DFT results

[MACE-MPA-0 (machine-learned potential)] CdCu2O3 (space group Pmmn, orthorhombic): volume per atom = 12.7 A^3/atom
[HSE06+D3] 1T-platinum disulfide: volume per atom = 18.6 A^3/atom; vs experiment: volume 18.26 Å³/atom (diffraction)
[PBEsol] B4N2PAs (space group R3m, rhombohedral), under uniaxial strain of +2.4% in the [11-20] direction: volume per atom = 9.3 A^3/atom
[HSE06] Mn2OSe (space group I-42d) (remark: not the ground state): volume per atom = 18.8 A^3/atom